First-principles data

## Ti3HfN4 (No. 139)
BEEF-vdW results
formation energy: -1.65 eV/atom

## Rh2TiSc3 (No. 99)
r²SCAN results
N(E) within ~0.2 eV of EF: 1.194 states/eV per atom

## TiPbS2Se2 (No. 156), at the lattice parameters of SnTiS2Se2
rVV10 results
N(E) within ~0.4 eV of EF: 0.506 states/eV per atom

## AlPOTeSe2 (No. 1)
r²SCAN results
total (electronic + ionic) dielectric constant: 7.8

## Pb5Te3SSe (Cm)
HSE results
cell volume per atom: 32.1 Å3/atom

## NiCN2 (R-3m)
PBEsol+SOC results
highest spin moment of any atom: 1.232 μ_B
maximum absolute local orbital moment: 0.126 μ_B

## Zn3BeSe4 (No. 6), (010) in-plane biaxial strain of +0.8%
r²SCAN results
length of lattice vector a: 6.483 Å
b: 3.882 Å
lattice parameter c: 6.839 Å
ρ: 5.027 g/cm3
avg. NN distance rNN: 2.358 Å
minimum first-shell distance around Zn: 2.424 Å

## CrMo2Ti (No. 123)
RPA@r2SCAN results
formation energy: 0.01 eV/atom

## In4GeBi2S (No. 121)
r²SCAN results
formation energy: -0.16 eV/atom

## W4Ta (No. 166), (11-20) in-plane biaxial strain of +1%
HSE results
N(E) within ~0.2 eV of EF: 0.314 states/eV per atom
energy relative to the unstrained structure: 4.462 meV atom⁻¹
average in-plane stress (tensile positive): 4.614 GPa

## PtW (No. 2)
GGA-PBEsol results
electrical resistivity at 300 K: 12.7 micro-ohm cm

## Pb2TlCsCl6 (No. 146)
r²SCAN results
cell volume per atom: 35.0 Å3/atom

## luzonite-type Ga3InN4, uniaxial strain ε = +2% along [110]
GFN1-xTB (tight binding) results
energy relative to the unstrained structure: 2.081 meV atom⁻¹
uniaxial normal stress (compression negative): 2.421 GPa

## IrRuTaMg (No. 216)
GGA-PBEsol results
bulk modulus B: 234 GPa

## Ba2Cr2OSe2F2 (I4/mmm)
SevenNet-l3i5 (machine-learned potential) results
remark: not the ground state
lowest optical-branch frequency at the BZ center (negative for an imaginary mode): -130.7 cm-1

## Al2Mg2S3Te2 (No. 164), (0001) in-plane biaxial strain of -0.8%
r2SCAN+D3(BJ) results
cell volume per atom: 23.6 Å3/atom

## Sr2CaMgO4 (I-4m2)
SG4 results
average high-frequency dielectric constant: 3.870
long-wavelength refractive index n∞ averaged over polarisation directions: 1.967
signed birefringence (nε − nω): -0.025

## AlTiSi (No. 189)
PET-OMAD-S (machine-learned potential) results
cell volume per atom: 14.8 Å3/atom

## CdSb-type ZnAs
HSE results
calculated band gap: 1.01 eV
expt.: band gap = 0.9 eV (diffuse reflectance)

## AlGaSnI6 (R3), -0.5% uniaxial strain along [1-100]
PET-OMat-S+D3(BJ) (machine-learned potential) results
remark: without LO-TO splitting
highest-frequency Γ mode without LO–TO splitting: 365 cm-1

## Hg4MgSe2Te3 (No. 119)
LAK results
calculated band gap: 0.00 eV

## YRhAu2 (I4/mmm)
DFT-LDA results
N(E) within ~0.2 eV of EF: 0.324 states/eV per atom
average vF: 4.784 10⁵ m/s

## KRhO2 (R3m)
MACE-MPA-0 (machine-learned potential) results
GH: 37.97 GPa
aggregate Young's modulus Y (VRH): 101.0 GPa
elastic stiffness c11: 182.7 GPa
elastic stiffness c12: 78.19 GPa
elastic stiffness c13: 51.52 GPa
elastic stiffness c33: 168.9 GPa

## NbTaSn2O7 (No. 8), uniaxial strain ε = +2% along [001]
r²SCAN results
length of lattice vector a: 8.068 Å
b: 6.970 Å
lattice parameter c: 5.589 Å
ρ: 6.602 g/cm3
avg. NN distance rNN: 1.938 Å
minimum first-shell distance around Sn: 2.170 Å

## HgAuCsTe2 (No. 67)
r²SCAN results
lowest optical-branch frequency at the BZ center (negative for an imaginary mode): 20.50 cm-1

## Fe2NiSn (F-43m)
r2SCAN-L results
magnetic moment: 1.33 μ_B/atom

## Al3InSb4 (No. 139)
GGA-PBEsol results
elastic stiffness c33: 134.5 GPa
elastic stiffness c44: 6.06 GPa
ν_VRH: 0.382

## Ti2N (P-3m1)
PBEsol+DMFT results
largest screened d-shell local moment in the paramagnetic phase: 0.146 μ_B
maximum equal-time d-shell moment: 1.539 μ_B
quasi-particle mass in units of the bare band mass: 1.186

## Ta3LiO8 (No. 8)
GGA-PBEsol results
Debye temperature derived from elastic moduli: 387.5 K

## In3AlAsSb3 (No. 25)
GGA-PBEsol results
bulk modulus B: 47 GPa

## Föppl-structure LiO, uniaxial strain ε = -0.5% along [11-20]
r²SCAN results
cell volume per atom: 7.9 Å3/atom
expt.: unstrained LiO (P63/mmc): volume = 8.47 Å³/atom (diffraction)

## TaVPd10 (C2/m)
HSE results
calculated band gap: 0.00 eV